compound  symmetry  experiment  method  atomic volume [A^3/atom]
ScInN₂ (scandium indium nitride)  R3̄m  -  MACE-MPA-0 (machine-learned potential)  12.2
ZrTiO₄ (zirconium titanium oxide)  P2/c  -  MACE-MPA-0 (machine-learned potential)  13.4
PbSi₃C₄  P4̄3m  -  PET-MAD-S 1.6 (machine-learned potential)  12.1
KCoNiIn9  P-6m2  -  r2SCAN+rVV10  23.3
intermetallic CuAuSn  I4/mmm  -  DFT-PBE  18.7
W2MoReS8  Pmm2  -  PBE+D3(BJ)  17.2
wurtzite InP  -  InP (F-43m): volume 25.41 Å³/atom (diffraction)  GFN1-xTB (tight binding)  26.7
BiSbSe₃  R3m  -  r2SCAN+D3(BJ)  28.0
Te  C2  Te (P3121): volume 34.00 Å³/atom (diffraction)  DFT (LDA)  31.4
Ba₂AlNbO₆ (barium aluminum niobium oxide)  P4/mmm  -  MACE-MPA-0 (machine-learned potential)  13.4
In₂SbAs  P4̄m2  -  PET-OMat-S (machine-learned potential)  33.0
HfTiVN₃ (hafnium titanium vanadium nitride)  P3m1  -  PET-OMat-S (machine-learned potential)  10.1
intermetallic BaPb  Cmcm  -  PET-OMat-S (machine-learned potential)  43.0
InGaSe2  R3m  -  PBE+D3(BJ)  26.6
intermetallic ScMnAu₄  C2/m  -  DFT-PBE  17.8
SnSiGe₂O₈  Imm2  -  rigid-ion Morse (force field)  9.8